Calculated properties

crystal  symmetry  system  method  remark  enthalpy of formation [eV/atom]  expt.
orthorhombic Ag2CuSn  Pmn21, orthorhombic  -  PBEsol  -  0.01  -
γ-Si3N4  Fd-3m  -  PET-OMAD-S (machine-learned potential)  -  -1.18  formation enthalpy -776 kJ/mol (powder, oxide melt drop solution calorimetry)
trigonal PdTl2Si2  P-3m1, trigonal  -  PBE  doubtful: it includes the strain energy of another functional's geometry  0.23  -
Al2B2N3P  P-6m2  -  LDA  -  -0.45  -
orthorhombic Lu2CoGe4  Cmcm, orthorhombic  -  PBE  -  -0.55  -
LaYRu4As4  C2/m  -  MS2  doubtful: it includes the strain energy of another functional's geometry  -0.79  -
rhombohedral BiMn2SbO6  R3, rhombohedral  -  r2SCAN  doubtful: it includes the strain energy of another functional's geometry  -1.70  -
hexagonal MnAs  P63/mmc, hexagonal  input structure in space group P63/mmc  PET-OMat-S (machine-learned potential)  -  -0.25  formation enthalpy -57.3 kJ/mol, or -0.297 eV/atom (kaneite, single crystal, 298.15 K)
orthorhombic Hf3CoPd2Ge3  Amm2, orthorhombic  -  SevenNet-0 (machine-learned potential)  -  -0.77  -
CeMg2Si2-type BaPd2As2  -  -  PBEsol  -  -0.78  -
In2Ga2PSb3  R3m  -  MACE-MPA-0 (machine-learned potential)  -  -0.15  -
HgMgSeTe  R3m  -  PBE  -  -0.62  -